First-principles data

GaSc$_3$O$_6$ in #146, (11-20) plane strained biaxially by +1.5% by r2SCAN -> lattice constant c 14.28 Å, density 4.366 g/cm³, mean distance to the nearest neighbour 2.020 Å, shortest distance from Sc to its first shell of neighbours 2.042 Å, longest distance from Sc to its first shell of neighbours 2.241 Å, strain normal to the (11-20) plane -1.310 %
Sn$_2$CuAuNi$_4$ in #166, uniaxial [11-20] strain of -0.75% by LDA -> lattice constant c 20.77 Å, density 11.55 g/cm³, mean distance to the nearest neighbour 2.509 Å, shortest distance from Au to its first shell of neighbours 2.610 Å, longest distance from Au to its first shell of neighbours 3.027 Å, mean transverse strain 0.367 %
YLuAl2O6 in P-3m1, -0.8% biaxial strain in the (10-10) plane by PBE -> lattice constant c 11.43 Å, density 5.866 g/cm³, mean distance to the nearest neighbour 1.935 Å, shortest distance from Y to its first shell of neighbours 2.247 Å, longest distance from Y to its first shell of neighbours 2.255 Å, strain normal to the (10-10) plane 0.819 %
AgInO2 in P4/mmm by PBE (remark: doubtful) -> lattice constant c 4.924 Å
Hf5Ge3 in P63/mcm, -0.5% biaxial strain in the (10-10) plane by r2SCAN -> lattice constant c 5.494 Å, density 12.30 g/cm³, mean distance to the nearest neighbour 2.720 Å, shortest distance from Hf to its first shell of neighbours 2.707 Å, longest distance from Hf to its first shell of neighbours 3.495 Å, strain normal to the (10-10) plane 0.323 %; vs experimental value: unstrained Hf5Ge3 (P63/mcm): c = 5.542 Å (polycrystal, powder X-ray diffraction)
SnF4 in I4/mmm by PBE+D3(BJ) (remark: doubtful) -> lattice constant c 8.159 Å; vs experimental value: c = 7.924 Å (powder, Guinier-de Wolff X-ray diffraction)
Mo$_2$NbN$_3$ in #187, (10-10) plane strained biaxially by +0.5% by r2SCAN -> lattice constant c 17.27 Å, density 8.756 g/cm³, mean distance to the nearest neighbour 2.193 Å, shortest distance from Nb to its first shell of neighbours 2.220 Å, longest distance from Nb to its first shell of neighbours 2.228 Å, strain normal to the (10-10) plane -0.428 %
Cr$_4$ZnCuO$_8$ in #119, (100) plane strained biaxially by +3.6% by PBEsol -> lattice constant c 8.314 Å, density 5.332 g/cm³, mean distance to the nearest neighbour 1.972 Å, shortest distance from Zn to its first shell of neighbours 1.969 Å, longest distance from Zn to its first shell of neighbours 1.999 Å
CoCu in R-3m, +0.75% uniaxial strain along [11-20] by PBE -> lattice constant c 12.70 Å, density 8.864 g/cm³, mean distance to the nearest neighbour 2.495 Å, shortest distance from Co to its first shell of neighbours 2.495 Å, longest distance from Co to its first shell of neighbours 2.565 Å, mean transverse strain -0.226 %
omega-titanium by PBEsol (remark: doubtful) -> lattice constant c 2.793 Å; vs experimental value: a = 4.63, c = 2.81 Å (ω)
MgZnO2 in P4/mmm, -0.75% biaxial strain in the (100) plane by PBE -> lattice constant c 4.258 Å, density 5.147 g/cm³, mean distance to the nearest neighbour 2.129 Å, shortest distance from Zn to its first shell of neighbours 2.129 Å, longest distance from Zn to its first shell of neighbours 2.147 Å, strain normal to the (100) plane 0.494 %
RuWN in #129, uniaxial [100] strain of -2.4% by r2SCAN -> lattice constant c 8.801 Å, density 14.52 g/cm³, mean distance to the nearest neighbour 2.292 Å, shortest distance from N to its first shell of neighbours 2.104 Å, longest distance from N to its first shell of neighbours 2.233 Å, mean transverse strain 0.758 %
Cu2Sc3GaO8 in R-3m, +1.5% biaxial strain in the (11-20) plane by PBE -> lattice constant c 15.00 Å, density 4.549 g/cm³, mean distance to the nearest neighbour 2.046 Å, shortest distance from Cu to its first shell of neighbours 2.009 Å, longest distance from Cu to its first shell of neighbours 2.112 Å, strain normal to the (11-20) plane -1.529 %
SnRuSr$_2$O$_6$ in #87, (100) plane strained biaxially by +1% by PBE (remark: not the ground state) -> lattice constant c 8.277 Å, density 6.110 g/cm³, mean distance to the nearest neighbour 2.140 Å, shortest distance from Ru to its first shell of neighbours 2.000 Å, longest distance from Ru to its first shell of neighbours 2.042 Å, strain normal to the (100) plane -0.900 %
tetragonal platinum(II) sulfide, (100) plane strained biaxially by +0.5% by PBEsol -> lattice constant c 6.100 Å, density 10.25 g/cm³, mean distance to the nearest neighbour 2.310 Å, shortest distance from Pt to its first shell of neighbours 2.309 Å, longest distance from Pt to its first shell of neighbours 2.313 Å, strain normal to the (100) plane -0.490 %; vs experimental value: unstrained PtS (cooperite, tetragonal, P42/mmc): a = 3.47, c = 6.11 Å; unstrained PtS (tetragonal, P42/mmc): density = 10.25 g/cm³ (298 K)
ordered SnSe$_{0.5}$Te$_{0.5}$ in #123, (100) plane strained biaxially by +0.75% by r2SCAN -> lattice constant c 6.263 Å, density 6.106 g/cm³, mean distance to the nearest neighbour 3.105 Å, shortest distance from Sn to its first shell of neighbours 3.105 Å, longest distance from Sn to its first shell of neighbours 3.132 Å, strain normal to the (100) plane -0.498 %
TiPbCl$_6$ in #146, (0001) plane strained biaxially by +3% by rev-vdW-DF2 (remark: doubtful) -> lattice constant c 16.19 Å
VNb$_4$C$_2$N$_3$ in #187, uniaxial [11-20] strain of -2.25% by PBEsol -> lattice constant c 14.04 Å, density 7.850 g/cm³, mean distance to the nearest neighbour 2.167 Å, shortest distance from C to its first shell of neighbours 2.117 Å, longest distance from C to its first shell of neighbours 2.201 Å, mean transverse strain 0.546 %
InN (indium nitride), (10-10) plane strained biaxially by -4.5% by r2SCAN -> lattice constant c 5.470 Å, density 7.191 g/cm³, mean distance to the nearest neighbour 2.134 Å, shortest distance from In to its first shell of neighbours 2.134 Å, longest distance from In to its first shell of neighbours 2.141 Å, strain normal to the (10-10) plane 4.287 %; vs experimental value: unstrained InN (hexagonal, P63mc): density = 6.88 g/cm³ (298 K); unstrained InN (wurtzite, P63mc): a = 3.545, c = 5.703 Å (298 K)
ZnCu$_2$O$_4$ in #141, (100) plane strained biaxially by -1% by PBEsol -> lattice constant c 10.29 Å, density 5.669 g/cm³, mean distance to the nearest neighbour 1.853 Å, shortest distance from Cu to its first shell of neighbours 1.833 Å, longest distance from Cu to its first shell of neighbours 1.837 Å, strain normal to the (100) plane 0.528 %
RhHf$_2$ in #140, (100) plane strained biaxially by +2% by r2SCAN -> lattice constant c 5.776 Å, density 13.01 g/cm³, mean distance to the nearest neighbour 2.746 Å, shortest distance from Rh to its first shell of neighbours 2.746 Å, longest distance from Rh to its first shell of neighbours 2.888 Å, strain normal to the (100) plane -2.723 %
Zr$_3$Hf$_4$C$_3$N$_4$ in #107, uniaxial [100] strain of -1% by PBE -> lattice constant c 32.36 Å, density 10.49 g/cm³, mean distance to the nearest neighbour 2.287 Å, shortest distance from C to its first shell of neighbours 2.266 Å, longest distance from C to its first shell of neighbours 2.324 Å, mean transverse strain 0.226 %
Ga$_2$ScYO$_6$ in #164, (10-10) plane strained biaxially by +3% by r2SCAN -> lattice constant c 12.05 Å, density 5.076 g/cm³, mean distance to the nearest neighbour 2.003 Å, shortest distance from Ga to its first shell of neighbours 1.945 Å, longest distance from Ga to its first shell of neighbours 1.977 Å, strain normal to the (10-10) plane -2.974 %
Ni$_5$PtMn$_2$ in #123, uniaxial [100] strain of -1% by PBEsol -> lattice constant c 7.137 Å, density 10.86 g/cm³, mean distance to the nearest neighbour 2.484 Å, shortest distance from Pt to its first shell of neighbours 2.532 Å, longest distance from Pt to its first shell of neighbours 2.586 Å, mean transverse strain 0.373 %